Simulation summary

Compound & Symmetry & Method & Remark & Atomic volume [Å³/atom] & expt. \\
\hline
PtCu$_2$Ni$_4$ & P$\bar{1}$ & PET-OMat-S (machine-learned potential) & - & 11.8 & - \\
ordered Cs$_{0.5}$K$_{0.5}$InO & P1 & r2SCAN & - & 25.9 & - \\
Zr$_2$Pt$_2$Ga & C2/c & PBEsol & - & 17.6 & - \\
InTe & R-3m & rVV10 & - & 37.3 & InTe (Fm-3m): volume = 29.22 Å³/atom (diffraction) \\
CrFe2Pd8 & C2/m & r2SCAN & not the ground state & 14.6 & - \\
ordered GeS$_{0.5}$Te$_{0.5}$ & P2$_1$/m & r2SCAN & - & 25.1 & - \\
VFe$_5$S$_8$ & Pm & r2SCAN & - & 15.5 & - \\
CuAlSTe & Cc & WC & - & 22.3 & - \\
Zr$_6$BSb$_2$ & P$\bar{6}$2m & PET-OMat-S (machine-learned potential) & - & 20.7 & - \\
NiAu & P4/nmm & PBEsol & - & 13.7 & - \\
Co$_6$BSn$_2$ & Fm$\bar{3}$m & r2SCAN & - & 11.7 & - \\
ordered SnTe$_{0.75}$Se$_{0.25}$ & Pm$\bar{3}$m & LDA & - & 29.7 & - \\
scandium monotelluride (ScTe) & Cmcm & PBEsol & - & 24.4 & ScTe (P63/mmc): volume = 24.71 Å³/atom (293 K, diffraction) \\
LaNi$_2$SnP & P4/nmm & SevenNet-0 (machine-learned potential) & - & 18.3 & - \\
YCu$_3$P$_2$ & P$\bar{3}$m1 & PBEsol & - & 14.4 & - \\
Mn2HfWO8 & Cmmm & PBEsol & not the ground state & 11.3 & - \\
FrRbMnF$_6$ & F$\bar{4}$3m & PBEsol & - & 19.2 & - \\
BaSeAsPO$_8$ & Cm & r2SCAN & - & 14.4 & - \\
La$_2$Ni$_3$Si$_2$ & C2/m & PET-OMat-S (machine-learned potential) & - & 18.0 & La2Ni3Si2 (P21/c): volume = 18.65 Å³/atom (293 K, diffraction) \\
Co$_4$Cu & I4/m & SevenNet-l3i5 (machine-learned potential) & - & 11.0 & - \\
cadmium telluride (CdTe) & - & BLYP & - & 37.9 & volume = 34.01 Å³/atom (diffraction) \\
Hf₂Cu₂GeSiBiSb & I2₁2₁2₁ & r2SCAN & - & 18.8 & - \\
TaMn$_2$B$_4$ & Immm & MACE-MPA-0 (machine-learned potential) & - & 8.6 & - \\
RhIn2 & Fm-3m & r2SCAN+SOC & - & 21.0 & - \\
ScAl$_3$As$_4$S$_{16}$ & I$\bar{4}$ & r2SCAN & - & 24.9 & - \\
PdGeBi & C2/m & MACE-MPA-0 (machine-learned potential) & - & 23.0 & - \\
AgZnAlSe$_3$ & P1 & r2SCAN & - & 24.0 & - \\
V$_8$Pd & I4/mmm & MACE-MPA-0 (machine-learned potential) & - & 13.5 & - \\
Cu$_2$HgGeS$_3$Te & Cm & PBEsol & - & 21.4 & - \\
ordered Sn$_{0.6}$Si$_{0.1}$Ge$_{0.3}$ & R3m & PET-OMAD-S (machine-learned potential) & - & 29.4 & - \\
TiNbO$_4$ & I4$_1$md & r2SCAN & - & 11.2 & - \\
Ta$_4$RhGa & I422 & optPBE-vdW & - & 17.3 & - \\